Simulation summary

| compound | symmetry | case | theory | result | expt. |
|---|---|---|---|---|---|
| Zr$_3$Pb$_3$C$_4$Ge$_2$ | Pmm2, No. 25 | - | r²SCAN | density of states within about 0.4 eV of the Fermi level 0.409 states/eV per atom | - |
| Si5Ge4Sn | Imm2 | at 4 GPa | GGA-PBEsol | volume 21.3 Å³/atom | - |
| ordered Sn$_{0.5}$Ge$_{0.5}$Se | Imma, No. 74 | - | OFR2 | volume 24.0 Å³/atom | - |
| CaLaPd$_2$As$_2$ | P$\bar{3}$m1, No. 164 | - | PBEsol+SOC | density of states within about 0.2 eV of the Fermi level 0.322 states/eV per atom | - |
| V$_2$Au$_2$Al$_3$Ga | Fmmm, No. 69 | - | r²SCAN | density of states within about 0.2 eV of the Fermi level 0.444 states/eV per atom | - |
| Fe$_6$CoSi | P4/mmm, No. 123 | - | GGA-PBEsol | formation energy -0.18 eV/atom | - |
| AgAuNiSn | P3m1, No. 156 | - | GGA-PBEsol | formation energy 0.13 eV/atom | - |
| ScTiP2 | R-3m | - | GGA-PBEsol | density 3.919 g/cm³; mean distance to the nearest neighbour 2.517 Å; lattice constant a 3.580 Å; lattice constant c 17.72 Å; mean distance from the Ti site to its 6 nearest neighbours 2.492 Å | - |
| Hg3BeS4 | Amm2 | - | SOGGA11 | lowest optical phonon at the zone centre (negative if imaginary) 19.23 cm⁻¹ | - |
| La$_2$Sb | I4/mmm, No. 139 | (001) in-plane biaxial strain of +2.4% | SCAN | density of states within about 0.2 eV of the Fermi level 1.285 states/eV per atom | - |
| L12 TiPd$_3$ | - | (111) in-plane biaxial strain of +1.2% | optB88-vdW | volume 15.4 Å³/atom | unstrained TiPd3 (Pm-3m): volume = 13.94 Å³/atom (diffraction) |
| W2CoPt2Ni | P4mm | - | r²SCAN | elastic constant C13 213.3 GPa; elastic constant C33 368.2 GPa; elastic constant C44 162.6 GPa; largest spin moment on one atom 2.036 μB; Poisson's ratio (Hill average) 0.292; longitudinal speed of sound in a polycrystal 4.961 km/s | - |
| Ti$_5$Pb$_4$ | I4/mmm, No. 139 | - | GGA-PBEsol | volume 20.1 Å³/atom | - |
| CoAl$_2$SeO$_8$ | Cmmm, No. 65 | - | PBEsol+DMFT | calculated band gap 0.48 eV | - |
| Ag2CuSe4Sn | I-4 | - | r²SCAN | lattice constant a 5.957 Å; lattice constant c 11.48 Å; density 5.821 g/cm³; mean distance to the nearest neighbour 2.470 Å | - |
| Al$_2$S$_3$ | Pna2$_1$, No. 33 | - | HSE | calculated smallest direct gap 2.904 eV; median energy of the optical transitions 7.468 eV | Al2S3 (P61): band gap = 4.1 eV |
| ZnInAlSeTe3 | P1 | - | HSE | calculated smallest direct gap 1.982 eV | - |
| CoPt3Ni4 | P4/mmm | - | EAM (force field) | elastic constant C44 90.17 GPa; Poisson's ratio (Hill average) 0.371; longitudinal speed of sound in a polycrystal 4.213 km/s; transverse speed of sound in a polycrystal 1.905 km/s; elastic Debye temperature 278.0 K | - |
| LaTeSe2O | P4/nmm | - | MACE-MPA-0 (machine-learned potential) | elastic constant C44 16.71 GPa; Poisson's ratio (Hill average) 0.324; longitudinal speed of sound in a polycrystal 3.972 km/s; transverse speed of sound in a polycrystal 2.027 km/s; elastic Debye temperature 234.2 K | - |
| Ta$_5$Sb | P$\bar{6}$2m, No. 189 | - | HSE | density of states within about 0.2 eV of the Fermi level 0.810 states/eV per atom | - |
| KNaNb$_2$O$_6$ | Pmm2, No. 25 | - | GGA-PBEsol | lattice constant a 3.937 Å; lattice constant b 5.639 Å; lattice constant c 5.668 Å; density 4.538 g/cm³ | K0.5Na0.5NbO3 (alloy, monoclinic perovskite): density = 4.54 g/cm³ (ceramic, X-ray density, X-ray diffraction) |
| Ti$_5$Mo$_3$ | P4/mmm, No. 123 | uniaxially strained by -2.25% along [001] | MS-B86bl | volume 16.2 Å³/atom | - |
| TaCu | P2$_1$/m, No. 11 | - | r²SCAN | density 13.72 g/cm³; mean distance to the nearest neighbour 2.577 Å; lattice constant a 2.671 Å; lattice constant b 4.206 Å; lattice constant c 5.435 Å; β of the conventional cell 104.2 ° | - |
| CdBe4SSe4 | R3m | - | PET-OMat-S (machine-learned potential) | volume 18.9 Å³/atom | - |
| TaGe | Fm$\bar{3}$m, No. 225 | - | HSE | elastic constant C44 38.24 GPa; Poisson's ratio (Hill average) 0.306; longitudinal speed of sound in a polycrystal 4.761 km/s; transverse speed of sound in a polycrystal 2.518 km/s; elastic Debye temperature 321.3 K | - |
| Sn$_3$O$_4$ | P2$_1$/c, No. 14 | - | r²SCAN+rVV10 | volume 16.1 Å³/atom | - |
| CsPbBr3 | I4/mcm | - | r²SCAN | volume 40.7 Å³/atom | CsPbBr3 (Pnma): volume = 39.66 Å³/atom (293 K, diffraction) |
| Bi2Si2O7 | C2/m | -0.5% biaxial strain in the (001) plane | LDA | hole mass (harmonic mean over directions) 0.864 m_e | - |
| FePtSi | P63/mmc | on the lattice of FeNiSi | LDA | magnetic moment 0.00 μB/atom | - |
| YZr4TiGe4 | P4/m | - | r²SCAN | density of states within about 0.2 eV of the Fermi level 0.884 states/eV per atom; shear modulus (Hill average) 73.29 GPa; Young's modulus (Hill average) 182.0 GPa; elastic constant C11 221.8 GPa; elastic constant C12 66.24 GPa; elastic constant C13 75.09 GPa | - |
| tetragonal SrSnO3 | I4/mcm | +3% biaxial strain in the (001) plane | r²SCAN+D3(BJ) | volume 13.7 Å³/atom | unstrained SrSnO3 (Pnma): volume = 13.07 Å³/atom (diffraction) |
| RhRu$_6$ | R$\bar{3}$m, No. 166 | - | r²SCAN | density 12.40 g/cm³; mean distance to the nearest neighbour 2.661 Å; lattice constant a 2.676 Å; lattice constant c 45.95 Å; mean distance from the Rh site to its 12 nearest neighbours 2.689 Å | - |